Calculated properties

With DFT-HSE06, we obtain for SrAc2S2H4(100) (space group No. 139) (t_film = 8.3 Å) an extent of the slab's atomic coordinates along the surface normal of 6.566 Å and a minimum interatomic distance of 2.424 Å.
Calculations on a neutral Ni-on-Ga antisite defect (Ni_Ga) in Fe3Ni4Ga (space group No. 139) (32-site supercell, all Δμ = 0 relative to the elemental phases) with PET-OMat-S (machine-learned potential) yield a defect formation energy of 0.39 eV.
Calculations on GaSn2Sb(110) (space group No. 122) (t_film = 6.7 Å) with DFT-PBEsol yield a near-Fermi-level density of states (DOS, window half-width ≈ 0.2 eV) of 0.252 states/eV per atom.
Calculations on Cr incorporated on the W sublattice (Cr_W) (site 3 of 4) in W2TiMoSi4 (space group No. 25) (substitution level 1/8) with DFT-PBEsol yield a near-Fermi-level density of states (DOS, window half-width ≈ 0.4 eV) of 0.570 states/eV per atom.
With DFT-r2SCAN, we obtain for Co2Cu5(101) (space group No. 139) (t_film = 10.0 Å) a magnetization M of 0.54 μB per atom.
Calculations on a neutral Nb monovacancy (V_Nb) (site 1 of 2) in Hf2Nb2TiC5 (space group No. 160) (40-site supercell, all Δμ = 0 relative to the elemental phases) with DFT-PBEsol yield a defect formation energy of 7.48 eV.
Calculations on Cr incorporated on the Ge sublattice (Cr_Ge) in tetragonal Cu2CdGeSe4 (substitution level 1/5) with r2SCAN0 yield a theoretical largest energy gap near the Fermi level of 1.353 eV, a theoretical HOMO-LUMO gap of 1.353 eV, a M_tot per cell of 2 Bohr magnetons and a maximum site-projected spin moment of 2.985 Bohr magnetons. When undoped Cu2CdGeSe4 (α, stannite type, I-42m) is measured, the band gap is 1.29 eV.
With MACE-MPA-0 (machine-learned potential), we obtain for ordered Hf0.25Ti1.75N (space group No. 44) a lowest q = 0 optical phonon frequency ν_opt (minus sign if imaginary) of 72.73 1/cm.
With optPBE-vdW, we obtain for RhPtGe2(010) (space group No. 31) (t_film = 16.6 Å) a near-Fermi-level density of states (DOS, window half-width ≈ 0.2 eV) of 0.430 states/eV per atom.
Calculations on Mg4Rh2PtAu (space group No. 166) with LAK yield a near-Fermi-level density of states (DOS, window half-width ≈ 0.4 eV) of 0.229 states/eV per atom.
Calculations on Hf8Al (space group I4/mmm) with PET-OMat-S (machine-learned potential) yield an elastic stiffness coefficient c44 of 68.34 GPa, a Voigt-Reuss-Hill Poisson ratio ν_VRH of 0.289, a polycrystalline longitudinal sound velocity of 3.624 km s⁻¹, a polycrystalline shear wave velocity of 1.975 km s⁻¹ and a Debye temperature from elastic wave velocities of 235.4 K.
Calculations on AcAlS3 (space group C2/m) with DFT-r2SCAN yield a theoretical largest energy gap near the Fermi level of 2.354 eV and a theoretical HOMO-LUMO gap of 2.354 eV.
Calculations on La8SiBi5 (space group No. 82) with BEEF-vdW yield a near-Fermi-level density of states (DOS, window half-width ≈ 0.4 eV) of 0.990 states/eV per atom.
With DD-RSH-CAM, we obtain for Ga incorporated on the Cu sublattice (Ga_Cu) in delafossite CuAlO2 (space group No. 166) (substitution level 1/7) a theoretical largest energy gap near the Fermi level of 2.541 eV and a theoretical HOMO-LUMO gap of 2.541 eV.
With rSCAN, we obtain for marcasite FeS2(100) (space group No. 58) (t_film = 6.6 Å) (remark: doubtful) a work function Φ of 4.89 eV.
With DFT-r2SCAN, we obtain for Ca2Ir4InGe3 (space group No. 21) a length of lattice vector a of 5.945 Å, a b of 5.949 Å and a c-axis lattice parameter of 10.56 Å.
With SOGGA11, we obtain for Al incorporated on the Ge sublattice (Al_Ge) in MnGeN2 (space group No. 33) (substitution level 1/8) (remark: doubtful) a M_tot per cell of 0.001 Bohr magnetons and a maximum site-projected spin moment of 3.965 Bohr magnetons.
Calculations on Cd2ZnSe3(11-20) (space group No. 156) (t_film = 4.2 Å) with HISS yield a theoretical band-gap energy of 3.27 eV. When bulk Cd2ZnSe3 (alloy, P63mc) is measured, the band gap is 1.99 eV (295 K, photoluminescence).
Calculations on Ga substituting for Al in RuAl2 (space group Fddd) (1 in 32) with SevenNet-l3i5+D3(BJ) (machine-learned potential) yield a ΔE_sub of 0.40 eV.
Calculations on Eu substituting for Sr in Sr2AgCu3Sb4 (space group C222) (1 in 6) with DFT-PBEsol yield a length of lattice vector a of 6.443 Å, a b of 6.451 Å, a c-axis lattice parameter of 10.80 Å, a ⟨d_NN⟩ (dopant site, 16-fold coordination) of 3.486 Å and a relative change in mean atomic volume of -0.493 %.
Calculations on Sc2SiGeO7 (space group No. 74) with WC yield a formation enthalpy of -2.91 eV/atom.
Calculations on Ca6Pd2Ge(10-10) (space group No. 189) (t_film = 20.1 Å) with BEEF-vdW yield a work function Φ of 2.91 eV.
With WC, we obtain for Ba4AsBr5(100) (space group No. 71) (t_film = 9.7 Å) a conduction band minimum below the vacuum level of 2.03 eV.
Calculations on AlCoNiCu (space group No. 47) with DFT-r2SCAN yield a near-Fermi-level density of states (DOS, window half-width ≈ 0.4 eV) of 0.630 states/eV per atom, a spin polarisation in the vicinity of the Fermi level of -52.02 % and a maximum site-projected spin moment of 1.147 Bohr magnetons.